When BaMn2As2 (barium manganese arsenide) [I4/mmm] (biaxially strained by +0.5% in the (001) plane) is calculated with GGA-PBEsol, the volume is 21.0 Å^3/atom.
We ran SevenNet-l3i5 (machine-learned potential) on AlSiGeNbO8 [I-4m2] and found that its volume is 10.5 Å^3/atom.
We ran MS2 on PbMg5S3Se3 [Cm] (at a pressure of 8 GPa) and found that its volume is 21.5 Å^3/atom.
When CdZnS2 [P3m1] (biaxially strained by -1.2% in the (10-10) plane) is calculated with GGA-PBE, the volume is 22.8 Å^3/atom.
We ran GGA-PBEsol on Al2AsSb [P-4m2] and found that its volume is 25.9 Å^3/atom.
When La2AsO2 [I4/mmm] is calculated with SevenNet-l3i5 (machine-learned potential), the volume is 21.1 Å^3/atom.
We ran MACE-MPA-0+D3(BJ) (machine-learned potential) on BaSrTi2O6 (BST50) [P4/mmm] (biaxially strained by -1% in the (110) plane) and found that its volume is 12.3 Å^3/atom.
When TiAl (titanium aluminide) [R-3m] is calculated with GGA-PBE, the volume is 16.8 Å^3/atom.
We ran PET-MAD-S 1.6 (machine-learned potential) on YScAlN3 [P3m1] and found that its volume is 11.4 Å^3/atom.
When Mg5ZnO6 [C2/m] (biaxially strained by -2% in the (001) plane) is calculated with rigid-ion Morse (force field), the volume is 9.2 Å^3/atom.
When tetragonal PbTiO3 [P4mm] is calculated with SevenNet-l3i5+D3(BJ) (machine-learned potential), the volume is 12.9 Å^3/atom. In the lab, it shows a volume of 12.66 Å³/atom (90 K, diffraction).
When SnSiGe2O8 [C2/c] is calculated with r²SCAN, the volume is 9.6 Å^3/atom.
We ran GGA-PBEsol on NaAgB2Se4 [I422] and found that its volume is 18.1 Å^3/atom.
We ran WC on ZrTa2WC4 [Cmmm] and found that its volume is 11.2 Å^3/atom.
We ran GGA-PBE on Ta2TiSi6 [C222] and found that its volume is 14.5 Å^3/atom.
When Ni3Al4 [C2/m] (+1% uniaxial deformation along [001]) is calculated with LDA, the volume is 13.5 Å^3/atom.
We ran revPBE+D3(BJ) on Al2GaNP2 [P3m1] (at 1.5 GPa) and found that its volume is 16.6 Å^3/atom.
When AgCu4Al5 [C2/m] is calculated with r²SCAN, the volume is 14.5 Å^3/atom.
When Cs2Cu2TiSe4 [P42/mcm] (at a pressure of 0.5 GPa) is calculated with CHGNet 0.3.0 (machine-learned potential), the volume is 27.7 Å^3/atom. Experimentally, Cs2Cu2TiSe4 (P42/mcm) at ambient pressure has a volume of 27.08 Å³/atom (153 K, diffraction).
We ran GFN1-xTB (tight binding) on InGa3N4 [Pm] (-1% uniaxial deformation along [010]) and found that its volume is 13.8 Å^3/atom.
When orthorhombic Sb2Se3 [Pnma] is calculated with MACE-MPA-0+D3(BJ) (machine-learned potential), the volume is 27.4 Å^3/atom. When Sb2Se3 (Pnma) is measured, the volume is 27.09 Å³/atom (diffraction).
We ran rev-vdW-DF2 on beta-SnS [Cmcm] and found that its volume is 24.1 Å^3/atom. Experimentally, SnS (Pnma) has a volume of 24.54 Å³/atom (diffraction).
We ran PBE+D3(BJ) on SrAl2B2Se7 [R32] and found that its volume is 31.0 Å^3/atom.
When WMo2Ni2 [C2/m] is calculated with GGA-PBE, the volume is 13.9 Å^3/atom.